Calculated properties

Formula & Symmetry & measured & Method & Remark & Volume per atom [Å³/atom] \\
\hline
SnSSe & C2/m & - & DFT-LDA & - & 23.2 \\
CdI2-type SnSe2 & - & volume = 25.64 Å³/atom (diffraction) & PBE+D3(BJ) & - & 25.6 \\
Al3As2Sb & P3m1 & - & DFT (PBE) & - & 25.6 \\
HfZr3Se7S & C2 & - & PET-OMAD-S (machine-learned potential) & - & 24.7 \\
SnGeSSe & Pm & - & rev-vdW-DF2 & - & 24.2 \\
K2BiSbF12 & Cmmm & - & SevenNet-0 (machine-learned potential) & - & 18.3 \\
GeSn3O8 & P3 & - & DFT (PBE) & - & 22.9 \\
Cd4SeS3 & P-43m & - & DFT (r2SCAN) & - & 26.3 \\
Heusler Ru2TiSn & Fm-3m & - & DFT (PBEsol) & - & 15.1 \\
Mg6AlSn & P-6m2 & - & revPBE+D3(BJ) & - & 20.3 \\
Ca2Si & Fm-3m & - & MACE-MPA-0+D3(BJ) (machine-learned potential) & - & 28.8 \\
AlInGa2P4 & I-42m & - & DFT (PBE) & - & 22.2 \\
InGaAl2N4 & Pm & - & DFT (PBE) & - & 12.2 \\
NiSiAs & F-43m & - & PET-OMat-S (machine-learned potential) & - & 15.3 \\
AuIn2 & Fm-3m & volume = 22.91 Å³/atom (diffraction) & DFT (r2SCAN) & - & 23.7 \\
Ti3Co3Si2Ge & P-6 & - & DFT (PBE) & - & 13.2 \\
fluorite-type PtGa2 & - & volume = 17.21 Å³/atom (diffraction) & DFT (PBEsol) & - & 17.4 \\
Si3Ge & P-4m2 & - & DFT (PBE) & - & 21.2 \\
Na2HfWO6 & R-3 & - & PET-OMat-S (machine-learned potential) & - & 12.4 \\
HfNbO4 & I41/a & - & DFT (PBE) & - & 11.3 \\
L12-ordered AgAu3 & - & - & EAM (force field) & - & 16.8 \\
Na2AuAs & Cmcm & - & PBE+D3 & - & 22.4 \\
ThWB4 & Cmmm & - & PET-OMat-S (machine-learned potential) & - & 11.4 \\
AuPTeI & Pmc21 & - & PET-OMat-S (machine-learned potential) & - & 28.3 \\
NaLiTa2O6 & R3 & - & MACE-MPA-0 (machine-learned potential) & - & 11.7 \\
Hg4SeTeS2 & Pmm2 & - & PET-OMat-S (machine-learned potential) & - & 30.3 \\
CuNi2I6 & C2/m & - & PBE+D3(BJ) & not the ground state & 27.8 \\
Fe3Co2Ni & P2/m & - & EAM (force field) & doubtful: it relaxed to a cell whose proportions differ from the given one's by over 8% & 11.4 \\
CoNiGeSi & P21 & - & SevenNet-l3i5 (machine-learned potential) & - & 12.0 \\
La3Rh3SnSb2 & Amm2 & - & MACE-MPA-0 (machine-learned potential) & - & 23.3 \\
Li2TaNbO6 & R3 & - & DFT (PBEsol) & - & 10.6 \\
MoAl12 & Im-3 & - & DFT (PBEsol) & - & 16.5 \\